Simulation summary

* ZrMo2O8 in P-3m1, +1.5% biaxial strain in the (0001) plane: PBE+D3(BJ) (remark: without LO-TO splitting) highest-frequency Γ mode without LO–TO splitting 974 cm^-1
* Nb5CN4 in R-3m, at 3 GPa: revTPSS density of states within about 0.2 eV of the Fermi energy 0.409 states/eV per atom
* WMoSe2Te2 in P-6m2, -2.4% biaxial strain in the (0001) plane: HSE06@PBE computed bandgap 1.0 eV
* CSi5 in P3m1: PBE (remark: doubtful) density of states within about 0.2 eV of the Fermi energy 0.098 states/eV per atom
* Ni₃AgCu₂Bi₂ in Pmm2, -2.4% [010] uniaxial strain, lateral dimensions fixed: LDA density of states within about 0.2 eV of the Fermi energy 0.620 states/eV per atom
* GaAs (gallium arsenide), pressurized to 4 GPa: GFN1-xTB (tight binding) V/N 23 Å³ per atom [expt.: GaAs (F-43m) at ambient pressure: volume = 22.59 Å³/atom (diffraction)]
* CdZnAl₄O₈ in F-43m: HSE06@PBE computed smallest valence-to-conduction band gap at the same k-point 4.747 eV
* rutile TiO2 in P42/mnm, +3% biaxial strain in the (001) plane: PBE out-of-plane strain normal to (001) -1.610 %
* ordered Mg₀.₅Zn₀.₅S in P-4m2: GW (G₀W₀@PBE) computed smallest valence-to-conduction band gap at the same k-point 4.002 eV
* Li₄Ru₃NiO₈ in R-3m: r2SCAN computed bandgap 0.0 eV
* IrCoNi₂Si₄ in Pm, (001) biaxial strain, ε = +1.2%: PBE density of states within about 0.2 eV of the Fermi energy 0.368 states/eV per atom, strain energy per atom 3.385 meV/atom, average in-plane stress (tensile positive) 3.504 GPa
* Nd₂AlGaO₆ in R-3, ε_biax = +3% in the (0001) plane, all other strains zero: PBEsol average distance from each atom to its closest neighbor 2.032 Å, shortest O–X distance (X in the first shell) 1.937 Å, longest O–X distance (X = first-shell neighbor) 2.013 Å